DFT results

compound  space group  system  measured  theory  remark  result
ordered CdS₀.₂₅Se₀.₇₅  Pm, monoclinic  neutral selenium-site vacancy (site 6 of 6), cell size N_atoms = 32  -  LDA  -  theoretical widest band gap in the vicinity of the Fermi level 0.936 eV; theoretical E_LUMO − E_HOMO 0.936 eV
NpSeO₅  -  nitrogen dopant on an oxygen site (site 3 of 3) in a sheet, x_N = 10%  -  HSE06  doubtful  theoretical widest band gap in the vicinity of the Fermi level 3.017 eV
Ga₄Al₄ON₇  R3m, rhombohedral  pair in the middle configuration  -  HSE06  -  theoretical widest band gap in the vicinity of the Fermi level 2.857 eV; theoretical E_LUMO − E_HOMO 0.000 eV
Na₂PbMnBr₆  R3, rhombohedral  sulfur dopant on a bromine site (site 1 of 2), 1 of 18 replaced  -  HSE06  -  theoretical widest band gap in the vicinity of the Fermi level 2.554 eV; theoretical E_LUMO − E_HOMO 0.818 eV; total spin magnetic moment of the cell 14 μ_B; maximum spin magnetic moment on a single atom 4.669 μ_B
Bi₂Sb₄S₂Te₇  P3m1, trigonal  -  -  HSE06+D3(BJ)  -  theoretical widest band gap in the vicinity of the Fermi level 0.419 eV; theoretical E_LUMO − E_HOMO 0.419 eV
Na₂LiIrCl₆  R3, rhombohedral  -  -  v2-sregTM  -  theoretical widest band gap in the vicinity of the Fermi level 2.466 eV; theoretical E_LUMO − E_HOMO 2.466 eV
ZnTa₂N₄  Fd3̄m, cubic  sulfur dopant on a nitrogen site, 1 of 32 replaced  -  rev-vdW-DF2+U  -  theoretical widest band gap in the vicinity of the Fermi level 0.649 eV; theoretical E_LUMO − E_HOMO 0.000 eV
SnGe₅S₃Te₃  P1, triclinic  lithium dopant on a germanium site (site 3 of 5), 1 of 10 replaced  -  r2SCAN  -  theoretical widest band gap in the vicinity of the Fermi level 0.374 eV; theoretical E_LUMO − E_HOMO 0.000 eV
K₂Li₂ZrTe₄  C222, orthorhombic  -  -  r2SCAN  -  theoretical widest band gap in the vicinity of the Fermi level 1.801 eV; theoretical E_LUMO − E_HOMO 1.801 eV
lanthanum yttrium oxide  P3m1, trigonal  neutral lanthanum-site vacancy, cell size N_atoms = 30  -  PBEsol  -  theoretical widest band gap in the vicinity of the Fermi level 4.062 eV; theoretical E_LUMO − E_HOMO 0.000 eV
α-gallium telluride  -  mercury dopant on a gallium site (site 1 of 3), 1 of 18 replaced  undoped GaTe (monoclinic layered, C2/m): band gap 1.66 eV (photoluminescence)  LDA  -  theoretical widest band gap in the vicinity of the Fermi level 0.660 eV; theoretical E_LUMO − E_HOMO 0.000 eV
ordered CdS₀.₆Te₀.₄  Cm, monoclinic  -  CdS0.6Te0.4 (alloy): optical gap 1.54 eV (film, direct allowed transition, Tauc plot)  HISS  -  theoretical widest band gap in the vicinity of the Fermi level 1.653 eV; theoretical E_LUMO − E_HOMO 1.653 eV